First-principles data

NiAs-type PtSn (P63/mmc) by r2SCAN+rVV10 => B_0 153 GPa
KBaAsO4 (Pnma) by r2SCAN+rVV10 => B_0 57 GPa
ordered In0.5Ga0.5Te0.5Se0.5 (P-6m2) by r2SCAN+rVV10 => B_0 27 GPa
InSc4Se6 (Cmcm) by r2SCAN+rVV10 => B_0 52 GPa
BaCu3O4 (Cmmm) by r2SCAN+rVV10 => B_0 92 GPa
Al2N4SiZn (I-42m) by r2SCAN => B_0 214 GPa
silicon dibromide dichloride (P2_1/c) by r2SCAN+rVV10 => B_0 7 GPa
Ga2O8V3 (C2/c) by r2SCAN+U => B_0 169 GPa
B2GeO6Pb (R-3) by r2SCAN+rVV10 => B_0 141 GPa
AlEr2Os2 (Immm) by r2SCAN => B_0 130 GPa
Ba16Hf7RuO32 (P4/mmm) by PBEsol => B_0 120 GPa
Cu3La (R-3m) by r2SCAN => B_0 91 GPa
Hg2MgSTe2 (Cmc2_1) by r2SCAN+rVV10 => B_0 46 GPa
Ba2O4V (I4/mmm) by r2SCAN+U => B_0 101 GPa
CrS16Se15Y16 (Cm) by r2SCAN => B_0 63 GPa
Co5U (R-3m), non-spin-polarized by r2SCAN => B_0 229 GPa
Hf4N4Nb (I4/m) by PBEsol => B_0 256 GPa
Cl24Rh7Se36W (P1) by r2SCAN+rVV10 => B_0 17 GPa
AgGaHg2Te4 (I-4) by r2SCAN+rVV10 => B_0 46 GPa
oxalonitrile (Pbca) by r2SCAN+rVV10 => B_0 8 GPa [experiment: C2N2 (Pnnm): bulk modulus = 365 GPa (single crystal, single-crystal XRD on decompression)]
Cs2Se4ZnZr (Fddd) by r2SCAN => B_0 14 GPa
C3Sc4 (I-43d) by PBEsol => B_0 124 GPa [experiment: bulk modulus = 157 GPa]
CuInMg2S4 (I-42m) by r2SCAN => B_0 66 GPa
Al4Ni15V (P4/mmm) by r2SCAN => B_0 210 GPa
ramsdellite titanium(IV) oxide by r2SCAN+rVV10 => B_0 91 GPa [experiment: bulk modulus = 309 GPa (quasi-hydrostatic compression in a laser-heated diamond anvil cell)]
LaMnO6Sb (P312) by r2SCAN+U => B_0 150 GPa
AgGeLu (P-62m) by r2SCAN => B_0 98 GPa
Cu3Mg2Zn (P6_3/mmc) by r2SCAN => B_0 98 GPa
IrPt2 (P-3m1) by r2SCAN => B_0 305 GPa
BaCu9Si4 (I4/mcm) by r2SCAN => B_0 130 GPa
CaLuIr4 (F-43m) by r2SCAN => B_0 205 GPa
Cs3(SH)S (P21/c) by r2SCAN+rVV10 => B_0 13 GPa